HSE06 hybrid DFT gives monoclinic Mn3Tl2Br8 (C2/m) a sizes of the largest moments within atomic spheres (Mn) of 4.55 μB.
HSE06 hybrid DFT predicts that monoclinic (NH4)2VOF4·H2O (P2_1/c) has a sizes of the largest moments within atomic spheres (V) of 0.73 μB and a sizes of the largest moments within atomic spheres (O) of 0.11 μB.
HSE06 hybrid DFT predicts that orthorhombic CoNiGeO4 (Imma) has a sizes of the largest moments within atomic spheres (Co) of 2.62 μB, a sizes of the largest moments within atomic spheres (Ni) of 1.72 μB and a sizes of the largest moments within atomic spheres (O) of 0.10 μB.
HSE06 hybrid DFT predicts that monoclinic CrY2Na3O6 (C2/m) has a sizes of the largest moments within atomic spheres (Cr) of 2.54 μB.
HSE06 hybrid DFT predicts that tetragonal MnNaRb2F6 (I4/mmm) has a sizes of the largest moments within atomic spheres (Mn) of 3.30 μB.
HSE06 hybrid DFT predicts that orthorhombic TaFeBa4O8 (Cmmm) has a sizes of the largest moments within atomic spheres (Fe) of 4.04 μB and a sizes of the largest moments within atomic spheres (O) of 0.15 μB.
HSE06 hybrid DFT predicts that monoclinic CrAlY2O6 (P2_1/c) has a sizes of the largest moments within atomic spheres (Cr) of 2.43 μB.
HSE06 hybrid DFT predicts that Fe2AlO2(BO3) (Pbam) has a sizes of the largest moments within atomic spheres (Fe) of 3.41 μB and a sizes of the largest moments within atomic spheres (O) of 0.11 μB.
HSE06 hybrid DFT gives Mn2VF6 (P42/mnm) a sizes of the largest moments within atomic spheres (Mn) of 4.27 μB and a sizes of the largest moments within atomic spheres (V) of 2.29 μB.
HSE06 hybrid DFT gives TlMnIBr2 (P21/m) a sizes of the largest moments within atomic spheres (Mn) of 4.42 μB.
HSE06 hybrid DFT predicts that CuHAsO4·H2O (P-1) has a sizes of the largest moments within atomic spheres (Cu) of 0.79 μB.
HSE06 hybrid DFT predicts that rhombohedral ZnTiSnP3O12 (R3c) has a sizes of the largest moments within atomic spheres (Ti) of 0.71 μB.
HSE06 hybrid DFT predicts that trigonal Mn2CuTl3Cl8 (P-3m1) has a sizes of the largest moments within atomic spheres (Mn) of 4.28 μB.
HSE06 hybrid DFT gives BaCo(PO4)2 (C2/m) a sizes of the largest moments within atomic spheres (Co) of 0.86 μB.
HSE06 hybrid DFT predicts that Ra2NdCu2NbO8 (P4/mmm) (remark: 4f moments left out) has a sizes of the largest moments within atomic spheres (Cu) of 0.68 μB.
HSE06 hybrid DFT gives monoclinic V2La2N3 (C2/m) a sizes of the largest moments within atomic spheres (V) of 1.11 μB.
HSE06 hybrid DFT predicts that tetragonal TiCrSbO6 (P4_2nm) has a sizes of the largest moments within atomic spheres (Cr) of 2.46 μB.
HSE06 hybrid DFT gives hexagonal FeNaCs2F6 (R-3m) a sizes of the largest moments within atomic spheres (Fe) of 4.14 μB.
HSE06 hybrid DFT predicts that monoclinic MnCo3MgO8 (C2) has a sizes of the largest moments within atomic spheres (Mn) of 2.65 μB and a sizes of the largest moments within atomic spheres (Co) of 1.06 μB.
HSE06 hybrid DFT predicts that orthorhombic VLi2TeO6 (Pnn2) has a sizes of the largest moments within atomic spheres (V) of 0.79 μB.
HSE06 hybrid DFT gives orthorhombic Sn2SrF11 (Cmmm) a sizes of the largest moments within atomic spheres (F) of 0.87 μB.
HSE06 hybrid DFT predicts that melilite-type MnBa2Si2O7 has a sizes of the largest moments within atomic spheres (Mn) of 4.10 μB. Experimentally, it has an ordered moment of 4.1 μB (powder, for Mn, neutron diffraction at 0.53 TN).
HSE06 hybrid DFT gives triclinic Ti3Se5 (P-1) a sizes of the largest moments within atomic spheres (Ti) of 0.97 μB.
HSE06 hybrid DFT gives SrCaMnWO6 (F-43m) a sizes of the largest moments within atomic spheres (Mn) of 4.14 μB.